With PBE+D3(BJ), we obtain for 2H-Se2W (at 1 GPa) a lattice constant a of 3.268 Å, a lattice constant c of 12.64 Å, a density of 9.710 g/cm³, a mean distance to the nearest neighbour of 2.530 Å, a shortest distance from Se to its first shell of neighbours of 2.530 Å and a longest distance from Se to its first shell of neighbours of 2.530 Å. Experimentally, Se2W (2H, P63/mmc) at ambient pressure has a = 3.286 Å. Experimentally, Se2W (hexagonal, P63/mmc) at ambient pressure has a density of 9 g/cm³.
Calculations on SSeW in P-3m1 (-1.2% uniaxial strain along [1-100]) with PBE+D3(BJ) yield a lattice constant a of 3.187 Å, a lattice constant c of 12.48 Å, a density of 8.858 g/cm³, a mean distance to the nearest neighbour of 2.443 Å, a shortest distance from S to its first shell of neighbours of 2.404 Å and a longest distance from S to its first shell of neighbours of 2.413 Å.
Calculations on N11Si6Y3 in P4bm (-1% uniaxial strain along [001]) with PBE yield a lattice constant a of 9.974 Å, a lattice constant c of 4.839 Å, a density of 4.066 g/cm³, a mean distance to the nearest neighbour of 1.819 Å, a shortest distance from N to its first shell of neighbours of 1.684 Å and a longest distance from N to its first shell of neighbours of 1.759 Å.
With r²SCAN, we obtain for AlAsIn3P3 in P3m1 (+0.75% uniaxial strain along [0001]) a lattice constant a of 4.115 Å, a lattice constant c of 13.69 Å, a density of 4.460 g/cm³, a mean distance to the nearest neighbour of 2.501 Å, a shortest distance from In to its first shell of neighbours of 2.543 Å and a longest distance from In to its first shell of neighbours of 2.642 Å.
With PBEsol, we obtain for O4TiW in Cmmm (at 5 GPa) a lattice constant a of 6.593 Å, a lattice constant b of 6.813 Å, a lattice constant c of 2.822 Å, a density of 7.746 g/cm³, a mean distance to the nearest neighbour of 1.957 Å and a shortest distance from Ti to its first shell of neighbours of 1.953 Å.
With PBE+D3(BJ), we obtain for AsSb3Se3 in R3m a lattice constant a of 10.29 Å, a lattice constant c of 6.548 Å, a density of 5.614 g/cm³, a mean distance to the nearest neighbour of 2.487 Å, a shortest distance from Se to its first shell of neighbours of 2.408 Å and a longest distance from Se to its first shell of neighbours of 2.592 Å.
With PBEsol, we obtain for LaLuO3 in P3m1 a lattice constant a of 3.729 Å, a lattice constant c of 5.855 Å, a density of 8.522 g/cm³, a mean distance to the nearest neighbour of 2.255 Å, a shortest distance from La to its first shell of neighbours of 2.320 Å and a longest distance from La to its first shell of neighbours of 2.622 Å.
Calculations on B4Gd4Ni13 in Cmmm with PBE+U yield a lattice constant a of 12.02 Å, a lattice constant b of 12.19 Å and a lattice constant c of 3.909 Å.
With PBE+D3(BJ), we obtain for Hf2Se6Ti in R-3 (-1.2% uniaxial strain along [11-20]) a lattice constant a of 6.307 Å, a lattice constant c of 18.05 Å, a density of 7.092 g/cm³, a mean distance to the nearest neighbour of 2.592 Å, a shortest distance from Ti to its first shell of neighbours of 2.571 Å and a longest distance from Ti to its first shell of neighbours of 2.579 Å.
With rVV10, we obtain for AsBrSn2 in Amm2 (at 0.5 GPa) a lattice constant a of 4.307 Å, a lattice constant b of 4.376 Å, a lattice constant c of 12.19 Å, a density of 5.668 g/cm³, a mean distance to the nearest neighbour of 2.870 Å and a shortest distance from Sn to its first shell of neighbours of 2.655 Å.
With PBEsol, we obtain for AlLa2O6Sc in P4/mmm a lattice constant a of 5.482 Å, a lattice constant c of 3.942 Å, a density of 6.248 g/cm³, a mean distance to the nearest neighbour of 2.065 Å, a shortest distance from Al to its first shell of neighbours of 1.851 Å and a longest distance from Al to its first shell of neighbours of 1.971 Å.
Calculations on Al3Eu3Ga2 in P6_3/mmc with PBE+U yield a lattice constant a of 5.685 Å and a lattice constant c of 14.15 Å.
With r²SCAN, we obtain for CdPbS2 in P3m1 (at 4 GPa) a lattice constant a of 4.058 Å, a lattice constant c of 7.745 Å, a density of 5.771 g/cm³, a mean distance to the nearest neighbour of 2.557 Å, a shortest distance from S to its first shell of neighbours of 2.482 Å and a longest distance from S to its first shell of neighbours of 2.724 Å.
Calculations on MnPS3 in C2/m (+0.75% uniaxial strain along [010]) with rev-vdW-DF2 yield a lattice constant a of 5.979 Å, a lattice constant b of 10.47 Å, a lattice constant c of 6.683 Å, a density of 3.022 g/cm³, a mean distance to the nearest neighbour of 2.150 Å and a shortest distance from P to its first shell of neighbours of 2.044 Å. In experiments on MnPS3 (C2/m), a = 6.08 Å (on the paper's own axes).
With LDA, we obtain for Ni6SbTe2 in I4mm a lattice constant a of 3.733 Å, a lattice constant c of 18.67 Å, a density of 9.306 g/cm³, a mean distance to the nearest neighbour of 2.500 Å, a shortest distance from Te to its first shell of neighbours of 2.450 Å and a longest distance from Te to its first shell of neighbours of 2.641 Å.
With PBEsol, we obtain for Bi3Sb2Te5 in R-3m (at 1.5 GPa) a lattice constant a of 4.721 Å, a lattice constant c of 46.88 Å, a density of 8.304 g/cm³, a mean distance to the nearest neighbour of 3.133 Å, a shortest distance from Sb to its first shell of neighbours of 3.100 Å and a longest distance from Sb to its first shell of neighbours of 3.126 Å.
Calculations on HfO6RuSr2 in P4/mmm with PBE yield a lattice constant a of 4.059 Å, a lattice constant c of 8.108 Å, a density of 6.846 g/cm³ and a mean distance to the nearest neighbour of 2.174 Å.
With PBEsol, we obtain for ordered Hf0.5Ti0.5Si in Cmmm a lattice constant a of 3.746 Å, a lattice constant b of 4.403 Å, a lattice constant c of 7.571 Å, a density of 7.514 g/cm³ and a mean distance to the nearest neighbour of 2.629 Å.
With PBEsol, we obtain for Sn2GeSi in Pmm2 (+1.5% biaxial strain in the (001) plane) a lattice constant a of 4.293 Å, a lattice constant b of 4.350 Å, a lattice constant c of 6.002 Å, a density of 5.010 g/cm³, a mean distance to the nearest neighbour of 2.567 Å and a shortest distance from Sn to its first shell of neighbours of 2.613 Å.
Calculations on Hf2O8TiW in Pm with PBEsol yield a lattice constant a of 4.771 Å, a lattice constant b of 3.072 Å, a lattice constant c of 9.516 Å, a density of 8.534 g/cm³, a mean distance to the nearest neighbour of 1.994 Å and a β of the conventional cell of 90.51 °.
With PBE, we obtain for BaCd2P2 in P-3m1 (+0.5% biaxial strain in the (11-20) plane) a lattice constant a of 4.465 Å, a lattice constant c of 7.639 Å, a density of 5.361 g/cm³, a mean distance to the nearest neighbour of 2.805 Å, a shortest distance from Ba to its first shell of neighbours of 3.272 Å and a longest distance from Ba to its first shell of neighbours of 3.283 Å. Experimentally, unstrained BaCd2P2 (P-3m1) has a = 4.402 Å (powder, Guinier X-ray diffraction).
Calculations on CuAu-ordered Ga0.5Al0.5N with PBE yield a lattice constant a of 3.168 Å, a lattice constant c of 4.462 Å, a density of 4.624 g/cm³, a mean distance to the nearest neighbour of 1.923 Å, a shortest distance from N to its first shell of neighbours of 1.907 Å and a longest distance from N to its first shell of neighbours of 1.969 Å.
With PBE+U, we obtain for Ca4Co3F14 in P-62m a lattice constant a of 6.410 Å and a lattice constant c of 7.311 Å.
With PBEsol, we obtain for CoO4SiZn in Imma (+1% biaxial strain in the (100) plane) a lattice constant a of 5.576 Å, a lattice constant b of 5.817 Å, a lattice constant c of 8.499 Å, a density of 5.214 g/cm³, a mean distance to the nearest neighbour of 1.857 Å and a shortest distance from Co to its first shell of neighbours of 1.938 Å.
With PBE, we obtain for AuCuSn2 in P-3m1 (+0.8% biaxial strain in the (0001) plane) a lattice constant a of 4.344 Å, a lattice constant c of 5.306 Å, a density of 9.534 g/cm³, a mean distance to the nearest neighbour of 2.720 Å, a shortest distance from Cu to its first shell of neighbours of 2.653 Å and a longest distance from Cu to its first shell of neighbours of 2.787 Å. Experiment gives unstrained AuCuSn2 (P-3m1) a = 4.26, c = 5.269 Å (single crystal, X-ray diffraction).
Calculations on MoSTe in P3m1 (-1% biaxial strain in the (0001) plane) with PBE+D3(BJ) yield a lattice constant a of 3.287 Å, a lattice constant c of 25.84 Å, a density of 7.024 g/cm³, a mean distance to the nearest neighbour of 2.533 Å, a shortest distance from S to its first shell of neighbours of 2.406 Å and a longest distance from S to its first shell of neighbours of 2.430 Å.
Calculations on Cl4Zr in P2/c (at 6 GPa) with r2SCAN+D3(BJ) yield a lattice constant a of 5.861 Å, a lattice constant b of 6.780 Å, a lattice constant c of 5.912 Å, a density of 3.487 g/cm³, a mean distance to the nearest neighbour of 2.366 Å and a shortest distance from Zr to its first shell of neighbours of 2.301 Å. In experiments on Cl4Zr (P2/c), a = 6.361, b = 7.407, c = 6.256 Å (X-ray diffraction, on the paper's own axes). In experiments on Cl4Zr (P2/c) at ambient pressure, the density is 2.8 g/cm³ (specific gravity).
With PBE, we obtain for C54 Si2Ti in Fddd (-1.6% biaxial strain in the (010) plane) a lattice constant a of 4.729 Å, a lattice constant b of 8.290 Å, a lattice constant c of 8.420 Å, a density of 4.187 g/cm³, a mean distance to the nearest neighbour of 2.504 Å and a shortest distance from Ti to its first shell of neighbours of 2.519 Å. In experiments on Si2Ti (Fddd), a = 4.8, b = 8.27, c = 8.55 Å (quoted from Rosenkranz and Frommeyer, on the paper's own axes). In experiments on unstrained Si2Ti (orthorhombic, Fddd), the density is 4 g/cm³.
With PBE, we obtain for CdHgTe2 in Pmn21 a lattice constant a of 4.702 Å, a lattice constant b of 9.393 Å, a lattice constant c of 6.621 Å, a density of 6.453 g/cm³ and a mean distance to the nearest neighbour of 2.871 Å.
Calculations on AgCl6Cu5 in P3m1 (-1.5% uniaxial strain along [11-20]) with LDA yield a lattice constant a of 3.684 Å, a lattice constant c of 19.11 Å, a density of 4.776 g/cm³, a mean distance to the nearest neighbour of 2.250 Å, a shortest distance from Cl to its first shell of neighbours of 2.216 Å and a longest distance from Cl to its first shell of neighbours of 2.433 Å.
Calculations on BaMg2P2 in P-3m1 with PBE yield a lattice constant a of 4.388 Å, a lattice constant c of 7.609 Å, a density of 3.245 g/cm³ and a mean distance to the nearest neighbour of 2.770 Å. In experiments on BaMg2P2 (P-3m1), a = 4.367 Å (powder, Guinier X-ray diffraction).
With PBE, we obtain for Co3GeSi2Ti3 in P-6 (+1% biaxial strain in the (0001) plane) a lattice constant a of 6.149 Å, a lattice constant c of 3.663 Å, a density of 6.217 g/cm³, a mean distance to the nearest neighbour of 2.431 Å, a shortest distance from Ti to its first shell of neighbours of 2.567 Å and a longest distance from Ti to its first shell of neighbours of 3.234 Å.